Simulation summary

TaVN2 [P-6m2, No. 187], (11-20) slab, 7.2 Å thick
functional: GGA-PBEsol
remark: doubtful: it includes the strain energy of another functional's geometry
specific surface energy: 3.42 J/m²

YN [Fm-3m, No. 225]
functional: LDA
remark: doubtful: the gap is so narrow that the bands may be crossed or inverted
computed direct band gap: 0.369 eV
expt.: smallest direct gap 1.45 eV (powder, optical absorption edge)

anti-NiAs-type NbN
functional: GGA-PBE
E_f: -1.15 eV per atom
expt.: NbN (phase not stated): formation enthalpy -59 kcal/mol (298 K)

Sc5N4P [I4/m, No. 87]
functional: GGA-PBE
atomic volume: 12.9 Å^3/atom

HfZrO4 [Pc, No. 7], (010) slab, 15.7 Å thick
functional: r²SCAN
computed direct band gap: 4.254 eV

NaMnP [P4/nmm, No. 129], (100) slab, 5.6 Å thick
functional: GGA-PBE
magnetization M: 0.78 Bohr magnetons per atom

YAl3N4 [Cm, No. 8], N-site C (site 3 of 8), with 12.5% carbon
functional: MS2
net spin magnetic moment per cell: 1 Bohr magnetons
highest spin magnetic moment among all atomic sites: 0.338 Bohr magnetons

ε-FeSi, (001) slab, 6.7 Å thick
functional: GGA-PBE
remark: doubtful
work function φ: 4.60 eV

marcasite-type FeSe2 [Pnnm], neutral Fe vacancy, 24-atom cell, Fe-rich
functional: optB86b-vdW
remark: doubtful: it includes the strain energy of another functional's geometry
energy of formation: 1.94 eV

LaYAl2O6 [R32], Pb substituting for Al, 1 in 8
functional: r²SCAN
energy of substitution: 9.31 eV

Tl2ZnICl3 [P21, No. 4]
functional: GGA-PBE
remark: doubtful
hole effective mass (harmonic mean over directions): 2.508 m0

Os [P63/mmc], (10-10) surface, 7.1 Å film
functional: r²SCAN
work function φ: 5.23 eV
expt.: work function 5.34 eV (single crystal, (10-10) face)

MnCo [P-6m2]
functional: LDA
density of states N(E) averaged over approximately EF ± 0.2 eV: 1.286 states/eV per atom
⟨vF⟩: 3.225 10⁵ m/s

Hf6CN5 [C2/m, No. 12]
functional: GGA-PBEsol
E_f: -1.83 eV per atom

HfSiO4 [Cmmm, No. 65], O-site P (next to 1 Si), with 12.5% phosphorus
functional: HSE06+D3(BJ)-ATM
remark: doubtful
computed maximum bandgap in the neighbourhood of the Fermi energy: 0.755 eV
expt.: undoped HfSiO4 (amorphous): band gap 6.0 eV

ZnCu2O3 [Pmmn]
functional: r²SCAN
density of states N(E) averaged over approximately EF ± 0.4 eV: 0.349 states/eV per atom